We ran LDA on ordered KO₃Br₀.₅Cl₀.₅ in R3m and found that its elastic constant C33 is 29.58 GPa, its elastic constant C44 is 20.44 GPa, its highest zone-centre vibration of the computed cell is 919.4 cm⁻¹, its energy of mixing from KO3Br and KO3Cl in the R3m structure is 11.52 meV/atom, its Poisson's ratio (Hill average) is 0.246 and its longitudinal speed of sound in a polycrystal is 4.024 km/s.

We ran PBE on α-tin (001) in Fd-3m (film thickness: 14.9 Å, termination: H) and found that its electron affinity is 4.66 eV.

When a neutral Sb-on-As antisite defect (Sb_As) (next to 3 Al and 1 In) in ordered In₀.₈Al₀.₂As₀.₄Sb₀.₆ in Cm (30-atom simulation cell, with respect to the elemental phases) is calculated with PBE (remark: doubtful: it includes the strain energy of another functional's geometry), the formation energy is 0.27 eV.

When Ti3VO8 in C2/m is calculated with AM05, the magnetic moment is 0.08 μB per atom.

When InSn (010) in C2/m (6.8-Å-thick slab) is calculated with PBEsol, the theoretical band gap is 0.00 eV. When bulk InSn (phase not stated) is measured, the band gap is 0 eV (a metal, no gap).

When neutral Li at an interstitial site (Liᵢ) in α-chromium(III) oxide (40-atom supercell) is calculated with PBEsol (remark: doubtful), the net spin moment of the cell is 0.013 μB and the largest spin moment on one atom is 2.500 μB.

We ran PBE on a (100) film of PdNi (thickness ≈ 13 Å, indexed as {111} in the underlying cubic cell, Au substituted for the outermost Pd) and found that its work function is 5.20 eV.

When a neutral F vacancy defect (Vac_F) in lithium hexafluorophosphate in R-3 (+3% biaxial strain in the (0001) plane of the ordered structure, 32-atom supercell) is calculated with PBEsol, the net spin moment of the cell is 1 μB and the largest spin moment on one atom is 0.296 μB.

When the (11-20) surface of wurtzite ZnS in P63mc (7.6 Å film) is calculated with PBEsol, the electron affinity is 3.47 eV. In the lab, ZnS (zincblende, F-43m) shows an electron affinity of 3.9 eV.

When zinc blende boron phosphide in F-43m is calculated with HSE06, the theoretical band gap is 1.97 eV. Experimentally, it has a band gap of 2.1 eV.

When the (11-20) surface of Al2GaP2As in P3m1 (5.9 Å film) is calculated with HSE06@PBE, the electron affinity is 4.79 eV.

When a neutral O vacancy defect (Vac_O) (next to 1 Ge, 1 Si and 1 Sn) in ordered Sn₀.₅Si₀.₂₅Ge₀.₂₅O₂ in Immm (24-atom supercell) is calculated with PBEsol0 (remark: doubtful), the theoretical widest gap near the Fermi level is 3.322 eV.

We ran PBE on a neutral Sc-on-In antisite defect (Sc_In) (site 2 of 2) in Sc₄In₃N₇ in C2/m (28-atom simulation cell, with respect to the elemental phases) and found that its formation energy is -4.51 eV.

We ran PBE on a neutral P vacancy defect (Vac_P) (site 3 of 6) in InGa₃Al₂P₆ in P3m1 (36-atom supercell) and found that its theoretical gap between filled and empty levels is 0.000 eV.

We ran PET-OMAD-S (machine-learned potential) on Bi replacing Sn (Bi_Sn) in La₃Sn in Pm-3m (1-in-8 replacement) and found that its substitution energy is -0.15 eV.

We ran LDA on PbSnTe₂ in R-3m and found that its theoretical band gap is 0.17 eV.

When Si₃Ge₂Sn (11-20) in P3m1 (film thickness: 8.1 Å, termination: H) is calculated with r²SCAN, the electron affinity is 3.30 eV.

When ordered Mg₀.₅Cd₀.₅Se (110) in I-42d (4.2-Å-thick slab) is calculated with PBE, the electron affinity is 3.43 eV.

We ran PBEsol on Sn₂GeSi₉ in P31m and found that its volume is 22.3 Å³ per atom.

We ran PBE on a neutral N vacancy defect (Vac_N) (next to 3 Hf and 3 Zr) in HfZr₂CN₂ in P3m1 (24-atom simulation cell, with respect to the elemental phases) and found that its formation energy is 3.15 eV.

We ran HSE06@PBE on ordered GaP₀.₅As₀.₅ (11-20) in P3m1 (7.8-Å-thick slab) and found that its theoretical band gap is 2.18 eV. In experiments on bulk GaP0.5As0.5 (alloy, F-43m), the band gap is 2.0 eV (300 K).

We ran PBEsol on alpha-tungsten monoboride and found that its density of states within about 0.4 eV of the Fermi level is 0.308 states/eV per atom.

When PtPdSi2 in Pmc21 is calculated with revPBE, the density of states within about 0.2 eV of the Fermi level is 0.247 states/eV per atom.

We ran RPBE+D3 on ordered InSe₀.₅S₀.₅ in R3m and found that its hole mass (harmonic mean over directions) is 0.239 m_e.